First-principles data

Formula & Space group & System & Functional & Result & lab value \\
\hline
fcc copper & - & - & GGA-PBEsol & density of electronic states g(E) within roughly 0.4 eV on either side of the Fermi level 0.320 states/eV per atom & - \\
In2Cu & P-3m1 & - & GGA-PBEsol & lowest optical phonon frequency at Γ (imaginary shown as negative) 57.12 cm-1 & - \\
NbTaC$_2$ & P4/nmm, No. 129 & m/n superlattice, m = 2, n = 2 & GGA-PBEsol & mean atomic volume 11 Å³/atom & - \\
ZnLa & Pm-3m, No. 221 & - & GGA-PBEsol & density of electronic states g(E) within roughly 0.2 eV on either side of the Fermi level 1.008 states/eV per atom; mean Fermi speed 4.278 10⁵ m/s; VRH shear modulus G 26.93 GPa; VRH Young's modulus 69.15 GPa; C11 73.70 GPa; C12 43.16 GPa & - \\
YRbS$_2$ & R-3m, No. 166 & - & DFT-LDA & mean atomic volume 25 Å³/atom & volume = 26.95 Å³/atom (302 K, diffraction) \\
AlSb (aluminum antimonide) & F-43m, No. 216 & P = 6 GPa & GGA-PBEsol & Poisson's ratio (Voigt–Reuss–Hill average) 0.341; isotropic aggregate V$_P$ 5.021 km s⁻¹; v$_t$ (polycrystal) 2.469 km s⁻¹; Debye temperature from elastic wave velocities 275.9 K & AlSb (F-43m) at ambient pressure: longitudinal speed of sound = 4.85 km/s (298 K), transverse speed of sound = 2.84 km/s; AlSb (zincblende, F-43m) at ambient pressure: Poisson's ratio = 0.33, Debye temperature = 292 K (300 K) \\
InGaAs$_2$ & P-4m2, No. 115 & - & GGA-PBEsol & VRH shear modulus G 31.62 GPa; VRH Young's modulus 80.84 GPa; C11 107.5 GPa; C12 27.66 GPa; C13 46.42 GPa; C33 91.32 GPa & - \\
chalcopyrite copper aluminum disulfide & - & at the lattice parameters of CuGaS$_2$ & GGA-PBEsol & ⟨d$_{NN}$⟩ 2.277 Å; average Al-site bond length (4 nearest neighbors) 2.273 Å & - \\
CaCu5-type SrCu5 & P6/mmm & - & GGA-PBEsol & lowest optical phonon frequency at Γ (imaginary shown as negative) 83.52 cm-1 & - \\
PdLi$_2$O$_2$ & Immm, No. 71 & -1.5% uniaxial strain parallel to [010] & GGA-PBEsol & mean atomic volume 10 Å³/atom & unstrained PdLi2O2 (Immm): volume = 10.41 Å³/atom (diffraction) \\
Nb$_3$Ti & P4/mmm, No. 123 & - & PET-MAD-S 1.6 (machine-learned potential) & mean atomic volume 18 Å³/atom & - \\
cubic Laves phase Au$_2$Na & - & - & r²SCAN & bulk resistivity at room temperature 11 micro-ohm cm & - \\
WTiN$_2$ & P-6m2, No. 187 & - & DFT-LDA & density of electronic states g(E) within roughly 0.2 eV on either side of the Fermi level 0.241 states/eV per atom; mean Fermi speed 2.398 10⁵ m/s & - \\
RbN$_3$ (rubidium azide) & P4/mmm, No. 123 & P = 8 GPa & PBE0 & theoretical E$_g$^dir 5.778 eV & - \\
sphalerite-type cadmium selenide & - & - & revTPSS & mean atomic volume 29 Å³/atom & CdSe (P63mc): volume = 28.05 Å³/atom (diffraction) \\
hexagonal cadmium telluride & P6$_3$mc, No. 186 & - & r2SCANh & theoretical E$_{gap}$ 1.8 eV & CdTe (wurtzite, P63mc): band gap = 1.53 eV (nanostructure, micro-photoluminescence) \\